{"compound": "cobalt(II) chloride (CoCl2)", "system": "nanosheet, bilayer, 180° twist, Cl above subsurface Cl", "method": "DFT (PBEsol)", "E_vac − E_CBM [eV]": 5.70}
{"compound": "PdPtGeSi", "space_group": "Pm", "system": "1 + 1 superlattice", "method": "PET-OMAD-S (machine-learned potential)", "K0 [GPa]": 158}
{"compound": "Mn2CuCoSnGe", "space_group": "P-6m2", "system": "1 + 1 superlattice", "method": "DFT (PBEsol)", "net magnetic moment μ [μ_B/atom]": 1.06}
{"compound": "orthorhombic ZnGeAsP", "space_group": "I212121", "system": "1/1 SL", "method": "DFT (PBEsol)", "D_calc [g/cm^3]": 4.833, "average nearest-neighbour interatomic distance [angstrom]": 2.370, "length of lattice vector a [angstrom]": 5.508, "lattice parameter b [angstrom]": 5.554, "lattice parameter c [angstrom]": 10.96, "mean separation ⟨d⟩ between phosphorus and its 4 closest neighbors [angstrom]": 2.351}
{"compound": "InS", "system": "sheet, two layers, turned 180°, S over a hollow", "method": "HSE06@PBE", "computed direct band gap [eV]": 2.081}
{"compound": "trigonal ordered In0.25Ga0.25Al0.5N", "space_group": "P3m1", "system": "1/1 SL", "method": "DFT (PBEsol)", "D_calc [g/cm^3]": 5.144, "average nearest-neighbour interatomic distance [angstrom]": 1.929, "length of lattice vector a [angstrom]": 3.223, "lattice parameter c [angstrom]": 10.57, "mean separation ⟨d⟩ between gallium and its 4 closest neighbors [angstrom]": 1.964, "mean separation ⟨d⟩ between indium and its 4 closest neighbors [angstrom]": 2.100}
{"compound": "Pt2GeSi", "space_group": "Pmc21", "method": "DFT (PBE)", "volume [Å³ per atom]": 16.2}
{"compound": "trigonal PtSeTe", "space_group": "P3m1", "method": "rSCAN", "remark": "doubtful: it includes the strain energy of another functional's geometry", "E_form [eV atom⁻¹]": -0.39}
{"compound": "NbWMo6", "space_group": "Pmmm", "system": "1 + 1 superlattice", "method": "DFT (PBE)", "DOS within ~0.4 eV of EF [states/eV per atom]": 0.544}
{"compound": "orthorhombic ordered Mg0.25Zn0.25Cd0.5O", "space_group": "Pmma", "system": "2/2 SL", "method": "DFT (PBEsol)", "mean separation ⟨d⟩ between magnesium and its 6 closest neighbors [angstrom]": 2.260}
{"compound": "monoclinic ordered Hf0.5Ti0.5Ta0.5Nb0.5N2", "space_group": "P2", "system": "2/2 SL", "method": "r2SCAN meta-GGA", "mean separation ⟨d⟩ between niobium and its 6 closest neighbors [angstrom]": 2.245, "mean separation ⟨d⟩ between tantalum and its 6 closest neighbors [angstrom]": 2.216}
{"compound": "CoBr2", "system": "sheet", "method": "vdW-DF2", "largest single-site spin moment (m_max) [μB]": 2.504}
{"compound": "WMoS2Te2", "space_group": "P3m1", "method": "PBE+D3(BJ)", "electron effective mass [m_0]": 0.50}
{"compound": "tetragonal TmFe2SiGe", "space_group": "I4mm", "system": "1/1 SL", "method": "DFT (PBE)", "net magnetic moment μ [μ_B/atom]": 0.60}
{"compound": "cubic barium stannate", "method": "DFT (PBEsol)", "volume [Å³ per atom]": 14.0, "experimental value": "volume 13.87 Å³/atom (diffraction)"}
{"compound": "orthorhombic barium peroxide (BaO2)", "space_group": "Cmcm", "method": "DFT (PBEsol)", "E_form [eV atom⁻¹]": -1.90, "experimental value": "BaO2 (I4/mmm): formation enthalpy -152.4 kcal/mol (291 K)"}
{"compound": "rhombohedral ordered AgTa0.5Nb0.5O3", "space_group": "R-3", "system": "1/1 SL", "method": "DFT (PBEsol)", "volume [Å³ per atom]": 11.9}
{"compound": "trigonal NbTiN2", "space_group": "P-3m1", "method": "DFT (PBEsol)", "volume [Å³ per atom]": 10.2}
{"compound": "monoclinic BiSbSe3", "space_group": "Cc", "method": "DFT (PBE)", "E_form [eV atom⁻¹]": -0.24}
{"compound": "trigonal CaMg2Bi2", "space_group": "P-3m1", "method": "GW (G0W0@PBE)", "computed bandgap energy [eV]": 1.08}
{"compound": "tetragonal MnCoCuAl", "space_group": "P4mm", "method": "r2SCAN meta-GGA", "remark": "not the ground state; doubtful: it includes the strain energy of another functional's geometry", "E_form [eV atom⁻¹]": -0.29}
{"compound": "InGaSeTe", "system": "sheet, two layers, turned 180°, Te over In", "method": "PBE+D3(BJ)", "remark": "doubtful", "valence band maximum below the vacuum level [eV]": 5.64}
{"compound": "cubic copper (Cu)", "space_group": "Fm-3m", "method": "r2SCAN meta-GGA", "volume [Å³ per atom]": 11.5, "experimental value": "volume 11.49 Å³/atom (180 K, diffraction)"}
{"compound": "orthorhombic ordered Si0.5Ge0.5", "space_group": "Pmma", "system": "4/4 SL", "method": "Tersoff (force field)", "G_Hill [GPa]": 55.32, "Young's modulus (Voigt–Reuss–Hill average) [GPa]": 136.7}